## cesium gold bromide Cs3Au2Br (P4/mmm, No. 123)
MACE-MPA-0 (machine-learned potential) results
lowest optical phonon at the zone centre (negative if imaginary): 19.83 cm⁻¹

## Zr-In compound Zr5In3 (Cmmm, No. 65), lattice parameters set to Ti5In3 values
AM05 results
calculated band gap: 0.0 eV

## titanium antimonide Ti3Sb (Pm-3n, No. 223)
hybrid DFT (HSE06) results
density of states within about 0.4 eV of the Fermi level: 1.159 states/eV per atom
highest zone-centre vibration of the computed cell: 342.4 cm⁻¹

## Nb4Mn (I4/m), +2% biaxial strain in the (001) plane
AM05 results
calculated band gap: 0.0 eV

## NaPbSeI (R3m, No. 160)
DFT-PBEsol results
formation energy: -0.9 eV/atom

## GaAl2P2N (Imm2, No. 44)
LAK results
electron effective mass: 0.29 m_e

## Ba-Pd-Cu-Ga compound BaPdCuGa (R3m, No. 160), -3% isotropic strain within the (0001) plane
DFT-PBEsol results
volume: 22 Å³/atom

## titanium vanadium iridium oxide TiVIr2O8 (Immm, No. 71)
DFT (r2SCAN) results
remark: without LO-TO splitting
highest zone-center phonon: 759 cm-1

## Zr-Fe-Zn compound Zr3FeZn2 (P4/mmm, No. 123)
DFT (r2SCAN) results
lowest optical phonon at the zone centre (negative if imaginary): 75.37 cm⁻¹

## Rh-In compound Rh3In (I4/mmm, No. 139)
DFT-PBEsol results
resistivity at 300 K: 51 μΩ cm

## Sc3As2S (P-3m1, No. 164), +3.6% isotropic strain within the (0001) plane
DFT (LDA) results
lowest optical phonon at the zone centre (negative if imaginary): 120.9 cm⁻¹

## InSbO3 (R3m, No. 160)
DFT (LDA) results
volume: 15 Å³/atom

## calcium palladium aluminum germanide CaPdAlGe (R3m, No. 160)
hybrid DFT (HSE06) results
remark: doubtful: it includes the strain energy of another functional's geometry
formation energy: -0.7 eV/atom

## calcium tin fluoride CaSnF6 (P312, No. 149)
vdW-DF2 results
volume: 16 Å³/atom

## Sc-Co-Pd compound Sc5Co4Pd (P4/mmm, No. 123)
DFT (r2SCAN) results
remark: doubtful: the cells may be in different spin or electronic states, so their differences needn't come from the stated change
volume: 15 Å³/atom

## HfRuIr6 (P4/mmm)
vdW-DF results
formation energy: -0.4 eV/atom

## RbKAuAs (P21/m), -2.25% biaxial strain in the (010) plane
SG4 results
remark: doubtful
mean electronic relative permittivity: 7.093
long-wavelength refractive index (mean over directions): 2.663

## Ta2NiAl3 (P63/mmc)
hybrid DFT (HSE06) results
calculated band gap: 0.0 eV

## titanium germanide TiGe (P213, No. 198)
DFT (r2SCAN) results
volume: 16 Å³/atom

## La-Ga-Zn compound LaGa6Zn (P4/mmm, No. 123)
PET-MAD-S 1.6 (machine-learned potential) results
lowest optical phonon at the zone centre (negative if imaginary): 27.54 cm⁻¹

## yttrium cobalt germanide YCo2Ge2 (I4/mmm, No. 139), +1.5% isotropic strain within the (001) plane
MACE-MPA-0 (machine-learned potential) results
volume: 16 Å³/atom

## SrAgIn2Ge (I4mm)
DFT (r2SCAN) results
resistivity at 300 K: 17 μΩ cm

## A15 Nb3Rh, -1% isotropic strain within the (111) plane
hybrid DFT (HSE06) results
volume: 17 Å³/atom
observed: unstrained Nb3Rh (Pm-3n): volume 16.73 Å³/atom (diffraction)

## Ca-Au-In compound Ca3AuIn2 (P4/mmm, No. 123)
hybrid DFT (HSE06) results
density of states within about 0.4 eV of the Fermi level: 0.433 states/eV per atom

## lanthanum palladium tin arsenide La2Pd2SnAs (P-6m2, No. 187), P = 2 GPa
PET-OMat-S (machine-learned potential) results
remark: without LO-TO splitting
highest zone-center phonon: 212 cm-1

## LaAl2Sb (P4/mmm)
DFT-PBEsol results
formation energy: -0.5 eV/atom

## strontium zirconium titanium nitride Sr2ZrTiN4 (P4mm, No. 99), lattice parameters set to Ba2ZrTiN4 values
DFT (r2SCAN) results
remark: doubtful: two programs disagree under PBEsol
static dielectric constant: 39

## ScIn2Ga2N5 (Imm2)
BEEF-vdW results
hole mass (harmonic mean over directions): 0.603 m_e

## In4PAs3 (I-42m, No. 121)
hybrid DFT (HSE06) results
calculated band gap: 0.6 eV

## L10 TaIr
hybrid DFT (HSE06) results
density of states within about 0.2 eV of the Fermi level: 0.606 states/eV per atom
mean Fermi velocity: 7.499 10⁵ m/s
shear modulus (Hill average): 119.5 GPa
Young's modulus (Hill average): 316.9 GPa
elastic constant C11: 473.6 GPa
elastic constant C12: 207.6 GPa

## Mg-Pd compound Mg2Pd (P-3m1, No. 164)
EAM (force field) results
remark: without LO-TO splitting
highest zone-center phonon: 325 cm-1

## Lu10PN (P2/m, No. 10)
DFT-PBEsol results
density: 10.09 g/cm³
mean distance to the nearest neighbour: 2.884 Å
lattice constant a: 6.065 Å
lattice constant b: 3.441 Å
lattice constant c: 14.31 Å
β of the conventional cell: 98.42 °